Simulation summary

orthorhombic YSc2In2N5 in Immm, +1.6% biaxial strain parallel to (001) / PBE / volume 13.1 Å³ per atom
rhombohedral PbMgSSe in R3m / BLYP / volume 30.1 Å³ per atom
bcc elemental chromium / PBEsol (remark: doubtful) / volume 11.0 Å³ per atom [expt.: volume = 11.99 Å³/atom (diffraction)]
LaMn4Al8 in I4/mmm / MACE-MPA-0 (machine-learned potential) / volume 15.6 Å³ per atom
Sr2HfZrO6 in Pmna / PBEsol / volume 13.6 Å³ per atom
orthorhombic zirconium monosilicide in Cmcm / PBE / volume 20.7 Å³ per atom [expt.: volume = 17.49 Å³/atom (diffraction)]
LiMgPdAu in F-43m / optB86b-vdW / volume 15.9 Å³ per atom
InGaAl2N4 in P-42m / r²SCAN / volume 11.8 Å³ per atom